Simulation summary

Zr₈NO₂ (P3̄m1) | PBEsol | volume: 18.0 Å³ per atom
NiTaGe (Pnma) | MACE-MPA-0 (machine-learned potential) | volume: 14.3 Å³ per atom
Al₄CoRu₃ (Fmmm) | PET-OMat-S (machine-learned potential) | volume: 13.1 Å³ per atom
Co₈Ta (I4/mmm) | PBEsol | volume: 11.0 Å³ per atom
Sc₃YCNS₂ (C2/m) | PBEsol | volume: 15.3 Å³ per atom
Be2Sn2P3Sb (P1) | HSE06 | volume: 21.5 Å³ per atom
HfGe₂ (hafnium digermanide) (P6₂22) | PET-OMAD-S (machine-learned potential) | volume: 17.3 Å³ per atom [measured: HfGe2 (Cmcm): volume 18.03 Å³/atom (diffraction)]
ordered Hf₀.₅Zr₀.₅S₂ (C2/c) | r2SCAN+D3(BJ) | volume: 22.5 Å³ per atom
ordered WCr₂Ge₀.₅Si₀.₅ (P4/mmm) | r2SCAN | volume: 13.2 Å³ per atom
PdPb₂BaO₄ (I4/mmm) | PBEsol | volume: 16.5 Å³ per atom
SnPd₅ (R32) | PET-MAD-S 1.6 (machine-learned potential) | volume: 15.8 Å³ per atom
Pd₄IrMg₅ (P4/mmm) | r2SCAN | volume: 15.5 Å³ per atom